When AgZnInTe3 [Cm] is calculated with G0W0@r2SCAN, the calculated difference between the direct and fundamental G0W0 band gaps without excitonic effects is 0.00 eV.
When Pt<sub>2</sub>Ni<sub>5</sub> [C2/m] is calculated with r2SCAN meta-GGA, the shear modulus is 91 GPa and the tensile modulus is 240 GPa.
We ran r2SCAN+rVV10 on In<sub>2</sub>CdGeN<sub>4</sub> [I-42m] and found that its formation energy is -0.15 eV/atom.
When AlCdAsSe [R3m] is calculated with r2SCAN meta-GGA, the theoretical density is 4.79 g/cm3, the energy relative to the most stable decomposition products is 15 meV atom⁻¹ and the cohesive energy E<sub>c</sub> is 3.20 eV/atom.
When CuGd<sub>2</sub>RbTe<sub>4</sub> [Cmcm] is calculated with r2SCAN meta-GGA, the theoretical density is 6.14 g/cm3, the energy relative to the most stable decomposition products is -4 meV atom⁻¹ and the cohesive energy E<sub>c</sub> is 4.08 eV/atom.
We ran r2SCAN+rVV10 on InZnSbSe [R3m] and found that its formation energy is -0.38 eV/atom.
We ran r2SCAN+rVV10 on La<sub>3</sub>PI<sub>3</sub> [I4<sub>1</sub>32] and found that its magnetic moment per atom is 0.00 Bohr magnetons per atom.
When Cr<sub>2</sub>Tb<sub>2</sub>C<sub>3</sub> [C2/m] is calculated with r2SCAN+DMFT at 600 K with a fixed double counting, paramagnetic (remark: 4f levels left out; 4f moments left out), the charge gap of the paramagnetic DMFT solution is 0.0 eV, the DMFT mass renormalization is 1.20, the γ<sub>DMFT</sub> per f.u. is 12.2 mJ/(mol K²), the DMFT local moment μ<sub>loc</sub> (instantaneous) is 1.863 Bohr magnetons and the DMFT persistent local moment is 0.23 Bohr magnetons.
When HgLi<sub>2</sub>Cl<sub>4</sub> [I-42m] is calculated with r2SCAN+rVV10, the shear modulus is 5 GPa and the tensile modulus is 13 GPa.
We ran DFT (PBEsol) on SrPdSn3 [I4mm] and found that its magnetic moment per atom is 0.00 Bohr magnetons per atom.
When ZnNaAs [P4/nmm] is calculated with r2SCAN meta-GGA, the shear modulus is 25 GPa and the tensile modulus is 64 GPa.
We ran a Pourbaix diagram (r2SCAN, with tabulated energies of ions and oxides) on SnAl<sub>2</sub>Ga<sub>3</sub>La<sub>3</sub>O<sub>14</sub> [P321] (pH: 7) and found that its Gibbs free energy relative to the stable Pourbaix phases at 1.23 V and pH 7 is 0.08 eV/atom, its fraction of non-O, non-H atoms dissolved or released as gas at pH 7 and 1.23 V is 33 % and its volume ratio of oxygen-containing solid products to the parent phase at pH 7 and 1.23 V is 0.7.